DFT results

Mg2PbAs2 [P-3m1], temperature: 300 / r²SCAN+rVV10 / r2SCAN Boltzmann-transport lattice thermal conductivity κl along the best-conducting direction at 300 K 1.31 W/mK / isotopically pure average lattice thermal conductivity at 300 K (r2SCAN, BTE) 1.26 W/mK / four-phonon contribution to the total scattering rate of heat-carrying phonons at 300 K (BTE, r2SCAN) 19.0 % / Λ50 at 300 K (phonon BTE, r2SCAN) 18.6 nm / lattice thermal conductivity along the a axis at 300 K from the Boltzmann transport equation with r2SCAN 1.31 W/mK / r2SCAN lattice thermal conductivity κL in the b direction at 300 K from the phonon Boltzmann equation 1.31 W/mK
Al2TeO6 [P42/mnm], temperature: 300 / r²SCAN / r2SCAN Boltzmann-transport lattice thermal conductivity κl along the best-conducting direction at 300 K 36.06 W/mK / isotopically pure average lattice thermal conductivity at 300 K (r2SCAN, BTE) 33.90 W/mK / four-phonon contribution to the total scattering rate of heat-carrying phonons at 300 K (BTE, r2SCAN) 1.7 % / Λ50 at 300 K (phonon BTE, r2SCAN) 97.3 nm / lattice thermal conductivity along the a axis at 300 K from the Boltzmann transport equation with r2SCAN 31.06 W/mK / r2SCAN lattice thermal conductivity κL in the b direction at 300 K from the phonon Boltzmann equation 31.06 W/mK
ordered Ga0.25Al0.75As [P-43m] / r²SCAN / r2SCAN Boltzmann-transport lattice thermal conductivity κl along the best-conducting direction at 300 K 48.58 W/mK
ordered Mg0.75Hg0.25Po [Pmn21], temperature: 300 / r²SCAN+rVV10 / r2SCAN Boltzmann-transport lattice thermal conductivity κl along the best-conducting direction at 300 K 0.67 W/mK / isotopically pure average lattice thermal conductivity at 300 K (r2SCAN, BTE) 0.59 W/mK / 4ph share of heat-carrying phonon scattering at T = 300 K in vdW-corrected r2SCAN 31 % / Λ50 at 300 K (phonon BTE, r2SCAN) 11.2 nm / lattice thermal conductivity along the a axis at 300 K from the Boltzmann transport equation with r2SCAN 0.59 W/mK / r2SCAN lattice thermal conductivity κL in the b direction at 300 K from the phonon Boltzmann equation 0.51 W/mK
KYMg4S6 [R-3m], temperature: 300 / r²SCAN / r2SCAN Boltzmann-transport lattice thermal conductivity κl along the best-conducting direction at 300 K 12.06 W/mK / isotopically pure average lattice thermal conductivity at 300 K (r2SCAN, BTE) 9.35 W/mK / four-phonon contribution to the total scattering rate of heat-carrying phonons at 300 K (BTE, r2SCAN) 10.5 % / Λ50 at 300 K (phonon BTE, r2SCAN) 30.1 nm / lattice thermal conductivity along the a axis at 300 K from the Boltzmann transport equation with r2SCAN 12.06 W/mK / r2SCAN lattice thermal conductivity κL in the b direction at 300 K from the phonon Boltzmann equation 12.06 W/mK
Lu2O3 [R-3c], temperature: 300 / r²SCAN / r2SCAN Boltzmann-transport lattice thermal conductivity κl along the best-conducting direction at 300 K 15.82 W/mK / isotopically pure average lattice thermal conductivity at 300 K (r2SCAN, BTE) 15.63 W/mK / four-phonon contribution to the total scattering rate of heat-carrying phonons at 300 K (BTE, r2SCAN) 4.0 % / Λ50 at 300 K (phonon BTE, r2SCAN) 160.4 nm / lattice thermal conductivity along the a axis at 300 K from the Boltzmann transport equation with r2SCAN 15.82 W/mK / r2SCAN lattice thermal conductivity κL in the b direction at 300 K from the phonon Boltzmann equation 15.82 W/mK; vs expt.: Lu2O3 (Ia-3): thermal conductivity = 12.5 W/(m K) (295 K)
NiAs-type MgS / r²SCAN+rVV10 / r2SCAN Boltzmann-transport lattice thermal conductivity κl along the best-conducting direction at 300 K 11.33 W/mK
Zr3Sn5O16 [Cmmm], temperature: 300 / r²SCAN / r2SCAN Boltzmann-transport lattice thermal conductivity κl along the best-conducting direction at 300 K 36.47 W/mK / isotopically pure average lattice thermal conductivity at 300 K (r2SCAN, BTE) 26.35 W/mK / four-phonon contribution to the total scattering rate of heat-carrying phonons at 300 K (BTE, r2SCAN) 3.8 % / Λ50 at 300 K (phonon BTE, r2SCAN) 63.1 nm / lattice thermal conductivity along the a axis at 300 K from the Boltzmann transport equation with r2SCAN 20.52 W/mK / r2SCAN lattice thermal conductivity κL in the b direction at 300 K from the phonon Boltzmann equation 19.62 W/mK
CsRbAgIn3Te6 [C2/c], temperature: 300 / r²SCAN / r2SCAN Boltzmann-transport lattice thermal conductivity κl along the best-conducting direction at 300 K 0.26 W/mK / isotopically pure average lattice thermal conductivity at 300 K (r2SCAN, BTE) 0.23 W/mK / four-phonon contribution to the total scattering rate of heat-carrying phonons at 300 K (BTE, r2SCAN) 28.8 % / Λ50 at 300 K (phonon BTE, r2SCAN) 9.4 nm / lattice thermal conductivity along the a axis at 300 K from the Boltzmann transport equation with r2SCAN 0.26 W/mK / r2SCAN lattice thermal conductivity κL in the b direction at 300 K from the phonon Boltzmann equation 0.24 W/mK
Tl3AsSe3 [P213], temperature: 300 / r²SCAN+rVV10 / r2SCAN Boltzmann-transport lattice thermal conductivity κl along the best-conducting direction at 300 K 0.30 W/mK / isotopically pure average lattice thermal conductivity at 300 K (r2SCAN, BTE) 0.30 W/mK / four-phonon contribution to the total scattering rate of heat-carrying phonons at 300 K (BTE, r2SCAN) 16.2 % / Λ50 at 300 K (phonon BTE, r2SCAN) 7.3 nm / lattice thermal conductivity along the a axis at 300 K from the Boltzmann transport equation with r2SCAN 0.30 W/mK / r2SCAN lattice thermal conductivity κL in the b direction at 300 K from the phonon Boltzmann equation 0.30 W/mK; vs expt.: Tl3AsSe3 (hexagonal, R3m): thermal conductivity = 0.35 W/(m K) (single crystal, 300 K)
hexagonal MoSi2, temperature: 300 / r²SCAN / r2SCAN Boltzmann-transport lattice thermal conductivity κl along the best-conducting direction at 300 K 24.91 W/mK / isotopically pure average lattice thermal conductivity at 300 K (r2SCAN, BTE) 21.15 W/mK / four-phonon contribution to the total scattering rate of heat-carrying phonons at 300 K (BTE, r2SCAN) 3.1 % / Λ50 at 300 K (phonon BTE, r2SCAN) 48.2 nm / lattice thermal conductivity along the a axis at 300 K from the Boltzmann transport equation with r2SCAN 16.33 W/mK / r2SCAN lattice thermal conductivity κL in the b direction at 300 K from the phonon Boltzmann equation 16.33 W/mK; vs expt.: MoSi2 (tetragonal, I4/mmm): thermal conductivity = 58.6 W/(m K) (298 K)
Cs3RbPb2Si2 [P-42c] / r²SCAN / r2SCAN Boltzmann-transport lattice thermal conductivity κl along the best-conducting direction at 300 K 0.16 W/mK